Calculated properties

- tetragonal Li₂InAlSe₄ (space group No. 82): DFT-r2SCAN V/N 24.7 Å3/atom
- ε-InSe (space group P-6m2), -1.2% biaxial strain in the (0001) plane: PET-OMat-S+D3(BJ) (machine-learned potential) V/N 28.9 Å3/atom
- trigonal MgHg₂Zn₃Se₆ (space group No. 156): DFT-r2SCAN V/N 25.5 Å3/atom
- TaWNb2C4 (space group Pmm2): r²SCAN-L V/N 11.3 Å3/atom
- orthorhombic ScWO₄ (space group No. 65): PBEsol+U V/N 11.6 Å3/atom
- tetragonal Cu₃Ir (space group No. 139): HSEsol V/N 12.1 Å3/atom
- hexagonal RuGe (space group No. 191): DFT-PBEsol V/N 16.4 Å3/atom
- orthorhombic NbIr₂ (space group No. 63): DFT-PBEsol V/N 15.1 Å3/atom
- monoclinic InGa₂AlN₂Sb₂ (space group No. 6): HISS V/N 20.0 Å3/atom
- tetragonal Li₅PS (space group No. 123): DFT-r2SCAN V/N 14.0 Å3/atom
- monoclinic Na₂In₂S₃Te (space group No. 5): DFT-r2SCAN V/N 28.9 Å3/atom
- Mo5RuRhAl (space group Pmm2): DFT-PBEsol V/N 14.7 Å3/atom
- orthorhombic Ca₂Pt₅AuAl₄ (space group No. 65): DFT-PBEsol V/N 17.7 Å3/atom
- orthorhombic La₂YMg (space group No. 47): r²SCAN+SOC V/N 33.3 Å3/atom
- tetragonal MgZn₄SSe₄ (space group No. 119): DFT-PBEsol V/N 22.4 Å3/atom
- orthorhombic ZrMo₂CN₂ (space group No. 44): PET-OMat-S (machine-learned potential) V/N 11.1 Å3/atom
- alpha-SrSiO₃ (space group No. 15): PET-OMAD-S (machine-learned potential) V/N 14.8 Å3/atom [experiment: volume = 14.87 Å³/atom (293 K, diffraction)]
- orthorhombic CaMgC₄ (space group No. 65): PET-OMAD-S (machine-learned potential) V/N 14.8 Å3/atom
- Ba2AgAuAs2 (space group P-6m2): DFT (LDA) V/N 26.0 Å3/atom
- Na2Pd3Se4 (space group Fmmm): DFT-HSE06 V/N 23.3 Å3/atom
- La3FeNiAu2 (space group Cm): DFT-HSE06 (remark: not the ground state; doubtful) V/N 25.1 Å3/atom
- Ti3TaIn2 (space group P4/mmm), at 7.5 GPa: MACE-MPA-0 (machine-learned potential) V/N 17.8 Å3/atom
- cubic Cs₂ZnGeCl₆ (space group No. 225): PET-OMAD-S (machine-learned potential) V/N 26.3 Å3/atom
- tetragonal LaNiPdAs₂ (space group No. 119), (110) biaxial strain, ε = +1%: DFT-HSE06 V/N 18.4 Å3/atom
- tetragonal BaCaMg (space group No. 129): DFT-r2SCAN V/N 42.4 Å3/atom
- Ga2Al2As3Sb (space group C2): HISS V/N 24.0 Å3/atom
- PtCu2In (space group I-4m2): DFT (LDA) V/N 14.0 Å3/atom
- trigonal NbVW (space group No. 164): r²SCAN+SOC V/N 15.7 Å3/atom
- trigonal Ta₂W₃Mo₄ (space group No. 164): BEEF-vdW V/N 16.4 Å3/atom
- orthorhombic La₂S₂Te (space group No. 71): DFT-PBEsol V/N 34.8 Å3/atom
- rhombohedral Mg₂Cd₃S₄Te (space group No. 160): DFT-HSE06 V/N 26.4 Å3/atom
- orthorhombic In₂S (space group No. 63), (001) biaxial strain, ε = -4.5%: SCAN+rVV10 V/N 22.3 Å3/atom